Simulation summary

HSE06 hybrid DFT gives tetragonal IrAsO₄ (I4₁md) a largest spin moment on one atom of 0.000 μB.
PET-OMat-S (machine-learned potential) gives trigonal SnSiGe₂ (P3m1) (uniaxial strain ∥ [11̄00]: +4.5%) a volume of 26 Å³ per atom.
LDA+U predicts that rhombohedral PtPbF₆ (R3̄) has a mean electron mass of 1.07 electron masses.
EAM (force field) gives gamma-TiCu (P4/nmm) (-1.5% biaxial strain in the (110) plane) a volume of 15 Å³ per atom. When unstrained TiCu (P4/nmm) is measured, the volume is 14.22 Å³/atom (diffraction).
DD-RSH-CAM gives rhombohedral Rb₂PbSe₂O₈ (R3̄m) a calculated band gap of 7.3 eV.
DFT (PBEsol) predicts that orthorhombic Ti₅Te (Cmmm) (pressurized to 16 GPa) has a lowest optical phonon at the zone centre (negative if imaginary) of -72.09 cm⁻¹.
AM05 gives tetragonal PtAgCu₆ (P4/mmm) a density of states within about 0.2 eV of the Fermi level of 0.267 states/eV per atom.
DFT (PBEsol) predicts that monoclinic Cs₂CaCd₂Se₄ (C2/m) (under biaxial strain of -2% in the (010) plane) has an energy relative to the unstrained cell of 3.740 meV/atom and a mean in-plane stress, positive in tension of -0.987 GPa.
HSE12s gives rhombohedral ScAu₂Ga₄ (R3̄m) a density of states within about 0.2 eV of the Fermi level of 0.233 states/eV per atom.
rVV10 gives monoclinic InSbTe₂Se (P2₁/m) a volume of 35 Å³ per atom.
DFT (PBEsol) gives hexagonal CsZnP (P6̄m2) (remark: doubtful) a mean electron mass of 0.17 electron masses.
r2SCAN meta-GGA gives monoclinic Sc₂Ti₄C₃ (C2/m) a density of 4.033 g/cm³, a mean distance to the nearest neighbour of 2.136 Å, a lattice constant a of 5.464 Å, a lattice constant b of 9.448 Å, a lattice constant c of 5.375 Å and a β of the conventional cell of 109.6 °.